Formula; Symmetry; Theory; Result; observed
C6H18O6P3RuS6; C2/c; r2SCAN+rVV10; formation energy from the elements -0.53 eV per atom; -
IrMoNbHf; F-43m; r2SCAN; "Hf 5d orbital occupancy per atom 2.9; mean energy of the filled hafnium 5d states measured from the Fermi level -3.06 eV; Nb 4d orbital occupancy per atom 4.1; mean energy of the filled niobium 4d states measured from the Fermi level -3.04 eV; Mo 4d orbital occupancy per atom 5.5; mean energy of the filled molybdenum 4d states measured from the Fermi level -2.20 eV"; -
C4H12Br4PtS2; P2_1/c; r2SCAN+rVV10; volume per atom 13.5 Å³/atom; volume 13.75 Å³/atom (100 K, diffraction)
Mo2K3Br9; P6_3/m; r2SCAN+U+rVV10; "average K Bader charge 0.87 e; average Mo Bader charge 1.50 e; average Br Bader charge -0.62 e"; -
Ga2SeS2; Imm2; r2SCAN; ΔE(VB1–VB2) 1.74 eV; -
InBiS2; P2_1/m; r2SCAN+rVV10; C46 5.1 GPa; -
Ca3PdZn3; C2/m; r2SCAN; ρλ figure of merit along the worst transport axis 34.6 ×10⁻¹⁶ Ω m²; -
K2TiF5; Pnma; r2SCAN+U; b-axis electron effective mass 8.0 m_e; -
K2HfAs2O8; P-3; r2SCAN; "mean atoms-in-molecules (AIM) basin volume for K 20.7 Å3; mean atoms-in-molecules (AIM) basin volume for Hf 9.9 Å3; mean atoms-in-molecules (AIM) basin volume for As 7.6 Å3; mean atoms-in-molecules (AIM) basin volume for O 17.2 Å3"; -
Zn2Pd4MgLa; R-3m; r2SCAN; DOS at E_F 0.47 per eV per atom; -
CsAs2S4; P-1; r2SCAN + SOC; "SOC-induced valence-band spin splitting 0.00 meV; coefficient α of the SOC-induced valence-band spin splitting 0.00 eV Å; SOC-induced conduction-band spin splitting 0.00 meV; conduction-band spin-splitting constant α 0.00 eV Å"; -
Ba4OCl6; P63mc; r2SCAN+rVV10; "density-of-states mass of conduction electrons 0.54 m_e; conduction-band effective DOS at 300 K 9.9e+18 cm^-3; energy distance from the lowest conduction band to the next 0.14 eV; m_h* 11 m_e; hole DOS mass m_dh 14 m_e; hole effective density of states (Nv) at 300 K 1.3e+21 cm^-3"; -
Ca4AsI5; C2/m; r2SCAN+rVV10; "theoretical direct gap E_g^dir 2.30 eV; theoretical energy gap including spin-orbit interaction 2.21 eV"; -
CsUS3; P63/mmc; r2SCAN+rVV10; "Cs 5p orbital occupancy per atom 6.0; band center ε_5p − E_VBM of occupied Cs states -7.63 eV; U 6d orbital occupancy per atom 2.6; U 5f orbital occupancy per atom 2.8; band center ε_5f − E_VBM of occupied U states -0.99 eV; S 3p orbital occupancy per atom 4.5"; -
FeCaBaF7; P2/c; r2SCAN+U; "m_h* (∥ a) 6.4 m_e; b-axis hole mass m_h,b 28 m_e"; -
RuFe3Sc2; R-3m; r2SCAN; bulk modulus 134 GPa; -
RaICl; Pnma; r2SCAN+rVV10; "shortest Ra–Cl distance 3.22 angstrom; shortest Ra–I distance 3.65 angstrom"; -
Ga2Pd3Y; P6_3/mmc; r2SCAN; "Ga 4p orbital occupancy per atom 2.2; mean energy of the filled gallium 4p states measured from the Fermi level -3.30 eV"; -
C13H9ClO2; P-1; r2SCAN + SOC; "SOC-induced valence-band spin splitting 0.00 meV; coefficient α of the SOC-induced valence-band spin splitting 0.00 eV Å; SOC-induced conduction-band spin splitting 0.00 meV; conduction-band spin-splitting constant α 0.00 eV Å"; -
Pt3FeV2; Cmmm; r2SCAN; bulk modulus 213 GPa; -
Al3ZnTi6; P2_1/m; r2SCAN; volume per atom 16.3 Å³/atom; -
ScYGe2; Pmc2_1; r2SCAN; ρλ figure of merit along the worst transport axis 52.5 ×10⁻¹⁶ Ω m²; -
K4PdP2S8; P-1; r2SCAN+rVV10; "Pugh's ratio B/G 2.02; longitudinal acoustic velocity 3.61 km s⁻¹; sound velocity v_T (shear mode) 1.97 km s⁻¹; average speed of sound 2.20 km s⁻¹; characteristic Debye temperature Θ 223 K; glass limit of κ_lat 0.49 W/m-K"; -
MoCdTl2F6; Fm-3m; r2SCAN+U; DOS at E_F 0.15 per eV per atom; -